DFT results

| formula | space group | system | expt. | method | remark | calculated band gap [eV] |
|---|---|---|---|---|---|---|
| Mg2AsBiO6 | R3 | - | - | MS0 | - | 2.73 |
| face-centered cubic Ar | - | at a pressure of 2 GPa | Ar (Fm-3m) at ambient pressure: band gap = 14.2 eV (exciton series limit in absorption and reflection) | DD-r2SCANH | - | 14.14 |
| copper aluminum oxide CuAl2O4 | No. 227 | -0.5% [111] uniaxial strain | - | PBEsol | - | 0.00 |
| intermetallic Ru5Ni3 | No. 229 | - | - | r2SCAN | - | 0.00 |
| zirconium titanium selenide ZrTi2Se6 | No. 12 | under biaxial strain of +1% in the (001) plane | - | HSE06+D3(BJ) | doubtful | 0.26 |
| RuO4 | C2/c | -3% biaxial strain in the (100) plane | - | HSE06+D3(BJ) | - | 3.40 |
| hafnium telluride Hf3Te4 | No. 12 | at a pressure of 4.5 GPa | - | PBEsol | - | 0.00 |
| C4H4AlI3N2 | P-1 | - | - | HSEsol+SOC | - | 2.99 |
| C5H9NO6S | P-1 | - | - | HSE06+D3 | - | 4.52 |
| FeRh2In3 | P4/mmm | - | - | HSE06 | not the ground state | 0.00 |
| cadmium mercury sulfide CdHgS2 | No. 160 | under biaxial strain of +1.5% in the (10-10) plane | - | rev-vdW-DF2 | - | 0.00 |
| chromium gold nitride Cr2AuN | No. 59 | - | - | OFR2 | not the ground state; doubtful | 0.00 |
| C2H5F6N2As | No. 14 | - | - | HSE06+D3 | - | 7.65 |
| PuIn | P4/mmm | - | - | PBEsol | - | 0.00 |
| BaYLiTe3 | P21/m | on the lattice of BaYLiSe3 | - | B1WC | - | 1.01 |
| intermetallic WNi7 | No. 225 | - | - | LDA (VWN) | - | 0.00 |
| indium titanium oxide In2Ti2O7 | No. 12 | under biaxial strain of +2% in the (001) plane | - | vdW-DF | - | 2.64 |
| ZrPt2Se6 | C2/m | +2.4% biaxial strain in the (001) plane, other dimensions held | - | r2SCAN | - | 0.72 |
| AgSn2Se3 | Immm | -1% biaxial strain in the (001) plane | - | PBEsol | - | 0.00 |
| Br | I4/mmm | - | - | HSE06 | - | 0.00 |
| Sc4As2Se3 | No. 12 | +1.5% [010] uniaxial strain | - | PBEsol | - | 0.00 |
| scandium aluminum nitride Sc3AlN4 | No. 10 | under biaxial strain of +0.75% in the (100) plane | - | mBJ | - | 1.22 |
| SnGeSSe | No. 6 | - | - | vdW-DF-cx | - | 0.59 |
| intermetallic Ti2PdNi3Al2 | No. 156 | -2% [1-100] uniaxial strain | - | r2SCAN | - | 0.00 |
| MgB2GeO6 | No. 148 | at a pressure of 4 GPa | - | HSE06 | - | 6.77 |
| SbGaSe2Te | No. 8 | - | - | r2SCAN+D3(BJ) | - | 0.20 |
| indium gallium telluride InGaTe2 | No. 23 | at a pressure of 1 GPa | - | HSE06 | - | 0.28 |
| tungsten arsenide WAs | No. 109 | in the unit cell of WP | - | r2SCAN+SOC | - | 0.00 |
| CdIr2Ga2 | P4/mbm | - | - | HSE06 | - | 0.00 |
| In4BNP4 | No. 160 | -3.6% [0001] uniaxial strain | - | HSE06 | - | 0.45 |
| ZrPoTe | No. 186 | - | - | rev-vdW-DF2 | - | 0.00 |
| C28H16N2 | No. 15 | at a pressure of 1.5 GPa | - | RS-DDH | - | 2.70 |